Computed values

Zn4CrGaO7 (P6_3/mmc) / PBE+U / V/N 11.7 Å³/atom
ScGa2AlN4 (Pm), +2% uniaxial strain along [010] / TPSS / theoretical VBM–CBM gap 2.54 eV
AlInGa2O6 (P-3m1) / SevenNet-l3i5 (machine-learned potential) / bulk modulus 185 GPa
NbWMo2S8 (P3m1), +1.5% uniaxial strain along [1-100], other dimensions held / rev-vdW-DF2 (remark: doubtful) / density of states within about 0.4 eV of the Fermi energy 0.186 states/eV per atom
BaMnSbBi (I4/mmm) / PET-OMat-S (machine-learned potential) / lowest ω_opt(Γ) (< 0 if imaginary) -58.80 cm-1
CsCl-type RuHf / DFT (PBEsol) / second-order elastic constant C44 85.51 GPa / ν (Hill average) 0.291 / longitudinal sound velocity v_l (polycrystalline) 5.024 km s⁻¹ / transverse elastic wave velocity in the polycrystal 2.726 km s⁻¹ / Debye temperature from elastic constants 356.2 K
niobium dioxide (NbO2) (I4_1/amd) / DFT (PBE) (remark: doubtful: it includes the strain energy of another functional's geometry) / formation energy per atom -2.47 eV per atom [experimental value: NbO2 (I41/a): formation enthalpy = -796.2 kJ/mol, or -2.751 eV/atom (298 K)]
Cu2ZnPbO4 (P-3m1) / PBE+U / density of states within about 0.2 eV of the Fermi energy 0.858 states/eV per atom / maximum local spin moment 0.000 μB
filled skutterudite YOs4P12 / DFT (PBEsol) / density ρ 7.788 g/cm^3 / ⟨d_NN⟩ 2.357 Å / a 8.046 Å / average of the 20 shortest interatomic distances from the Y site 3.247 Å [experimental value: a = 8.062 Å (powder XRD)]
Nb4CN3 (Pmm2), at 6 GPa / PET-OMat-S (machine-learned potential) / V/N 11.0 Å³/atom
Sc2In (P63/mmc), -3.6% biaxial strain in the (10-10) plane / DFT-LDA / density of states within about 0.2 eV of the Fermi energy 1.349 states/eV per atom
RuZrCrN3 (I4mm), on the lattice of HfZrCrN3 / DFT (PBE) (remark: doubtful: differences from other cells or methods may come from unequal k-meshes, smearings or other settings) / maximum local spin moment 2.298 μB
TaV2WCN3 (P3m1) / PET-OMAD-S (machine-learned potential) / formation energy per atom -0.83 eV per atom
W2MoO9 (Cmmm), -0.75% biaxial strain in the (001) plane / PET-MAD-S 1.6 (machine-learned potential) / V/N 14.7 Å³/atom
Sr2NbSnO6 (P4/mmm), at 12 GPa / rev-vdW-DF2 / N(E_F) 0.409 states/eV per atom
YHfRu2 (P4/mmm), -1.2% biaxial strain in the (001) plane / MACE-MPA-0 (machine-learned potential) / V/N 18.2 Å³/atom
ordered Ge2.5Sn0.5N4 (I-4) / PET-OMat-S (machine-learned potential) / formation energy per atom 0.03 eV per atom
ordered Ge1.5Si1.5N4 (R3) / HSE06@PBE / theoretical lowest direct band-gap energy E_dir 4.430 eV
4H-Ge (P63/mmc), +4.5% biaxial strain in the (0001) plane, other dimensions held / DFT (PBE) / energy relative to the unstrained structure 40.53 meV/atom / direction-averaged in-plane stress σ_ip (positive for tension) 5.494 GPa
In2SbBi (P2_1/m), +0.8% biaxial strain in the (001) plane / PET-OMAD-S (machine-learned potential) / energy relative to the unstrained structure 0.387 meV/atom / direction-averaged in-plane stress σ_ip (positive for tension) 0.254 GPa
In4P2AsSb (R3m) / MACE-MPA-0 (machine-learned potential) / second-order elastic constant C44 17.57 GPa / ν (Hill average) 0.330 / Vickers hardness predicted by an empirical model 3.098 GPa / longitudinal sound velocity v_l (polycrystalline) 4.002 km s⁻¹ / transverse elastic wave velocity in the polycrystal 2.018 km s⁻¹ / Debye temperature from elastic constants 217.8 K
HfGeO4 (I41/a) / rev-vdW-DF2 / theoretical lowest direct band-gap energy E_dir 4.383 eV
GeZrO4 (P-4m2) / DFT (PBEsol) / theoretical VBM–CBM gap 1.08 eV
InGaAl2O6 (Cm), +1% uniaxial strain along [100] / MACE-MPA-0 (machine-learned potential) / V/N 11.6 Å³/atom